Computed values

| Formula | Symmetry | Functional | Remark | Result | experiment |
|---|---|---|---|---|---|
| BaIrGa3 | Imma | r²SCAN | - | D(EF) 0.27 per eV per atom | - |
| In3Se | Imm2 | r2SCAN+rVV10 | - | number of 5s electrons per indium atom in filled states 1.3; occupied In 5s band center relative to the Fermi level -4.80 eV; number of 5p electrons per indium atom in filled states 1.6; number of 4p electrons per selenium atom in filled states 4.4; occupied Se 4p band center relative to the Fermi level -3.27 eV | - |
| GeIrSe4 | C2/m | r2SCAN+rVV10 | - | imaginary part of the interband dielectric function at 3 eV 12; imaginary part of the interband dielectric function at 5 eV 9.4 | - |
| La2V3Si4 | P2_1/c | r²SCAN | - | La 5d projected DOS at the Fermi level (states/eV per La atom) 0.32; La 4f projected DOS at the Fermi level (states/eV per La atom) 0.065; V 3d projected DOS at the Fermi level (states/eV per V atom) 0.74; Si 3p projected DOS at the Fermi level (states/eV per Si atom) 0.12 | - |
| MgPd4PtAs | P4/mmm | r²SCAN | - | compression modulus 161 GPa | - |
| Tl2Pu3TeO12 | P-1 | r2SCAN+U | - | ΔEf -2.14 eV per atom | - |
| CuCd2TeO6 | C2/m | r²SCAN | - | me* 0.92 m_0 | - |
| EuRhTeO6 | P-31c | r²SCAN | - | ωp 0.30 eV; RMS Fermi velocity 0.46 ×10⁵ m/s; product of resistivity and mean free path 281 ×10⁻¹⁶ Ω m²; ωp,min 0.30 eV; largest intraband plasma frequency 0.31 eV; resistivity–mean free path product along the best axis 268 ×10⁻¹⁶ Ω m² | - |
| CsTlFe2Cl8 | C2/m | r2SCAN+U+rVV10 | - | number of 5p electrons per cesium atom in filled states 6.0; occupied Cs 5p band center relative to the valence band maximum -6.11 eV; number of 6s electrons per thallium atom in filled states 2.0; occupied Tl 6s band center relative to the valence band maximum -2.56 eV; number of 6p electrons per thallium atom in filled states 0.7; number of 3d electrons per iron atom in filled states 5.8 | - |
| Pd4InBi | C2/m | r²SCAN | - | maximum ρλ over the transport axes 14.1 ×10⁻¹⁶ Ω m² | - |
| SrCaGaSn | Amm2 | r²SCAN | - | Ca quadrupolar coupling constant CQ (absolute value) 0.611 MHz; highest ν_NQR(Ca) 0.124 MHz; Vzz(Ga) -1.75 ×10²¹ V/m²; asymmetry parameter of the electric field gradient at Ga 0.18; Ga quadrupolar coupling constant CQ (absolute value) 7.22 MHz; highest ν_NQR(Ga) 3.63 MHz | - |
| SrCaIn4O8 | R3m | r²SCAN | - | K/G 3.70; longitudinal speed of sound 5.48 km/s; transverse sound velocity 2.44 km/s; mean acoustic wave velocity 2.76 km/s; Debye characteristic temperature 335 K; κL,min 0.96 W/mK | - |
| Y2PdAg | P21/m | r²SCAN | - | Vzz(Pd) -7.05 ×10²¹ V/m²; asymmetry parameter of the electric field gradient at Pd 0.19; Pd quadrupolar coupling constant CQ (absolute value) 112 MHz; highest ν_NQR(Pd) 33.5 MHz; Vzz(Ag) -7.44 ×10²¹ V/m²; asymmetry parameter of the electric field gradient at Ag 0.46 | - |
| BiSnF7 | P2_1/c | r2SCAN shifted to the HSE06 gap + SOC | - | static refractive index n(0) 1.61; high-frequency relative permittivity 2.59; optical constant n at 589 nm 1.63; birefringence Δn at long wavelengths 0.017; optical birefringence at 589 nm 0.020; Vd 36 | - |
| SrCeTi2O6 | I-42m | HSE | - | calculated VBM–CBM gap 0.00 eV | - |
| Y2InAlC | P4/mmm | r²SCAN | - | imaginary part of the interband dielectric function at 3 eV 11; imaginary part of the interband dielectric function at 5 eV 6.2 | - |
| Ti2NbPt3 | Imma | r²SCAN | metallic, and in good metals electrons carry most of the heat | K/G 2.16; longitudinal speed of sound 5.09 km/s; transverse sound velocity 2.73 km/s; mean acoustic wave velocity 3.05 km/s; Debye characteristic temperature 363 K; κL,min 0.94 W/mK | - |
| CoNbTe2 | P3m1 | r2SCAN+rVV10 | - | atomic volume 23.7 Å^3/atom | CoNbTe2 (Cmce): volume 22.05 Å³/atom (diffraction) |
| CaReO4Cl·2H2O | Cmcm | r²SCAN | - | me* 2.00 m_0 | - |
| V2O5 | P1 | r2SCAN+rVV10 | - | shear modulus G 22.7 GPa; elastic modulus (E) 58.1 GPa; Poisson ratio (ν) 0.28; mass per unit volume 3.28 g cm⁻³; bulk modulus −V(∂P/∂V) 20.5 GPa; elastic anisotropy index Aᵁ 6.7 | V2O5 (Pmmn): bulk modulus 50 GPa; V2O5 (orthorhombic, Pmmn): density 3.35 g/cm³ (theoretical density) |
| Ra2NBr | R-3m | r2SCAN+rVV10 | - | average net Bader charge per Ra atom 1.38 e; average net Bader charge per N atom -1.91 e; average net Bader charge per Br atom -0.84 e | - |
| Li4CrTaO6 | C2 | HSE | - | calculated min. direct gap 4.87 eV; calculated fundamental gap including spin–orbit effects 4.83 eV | - |
| SrCaPtAu | F-43m | r²SCAN | - | atomic volume 24.1 Å^3/atom | - |
| Ba2NiIr3Sn4 | P-4m2 | r²SCAN | - | ΔEf -0.44 eV per atom | - |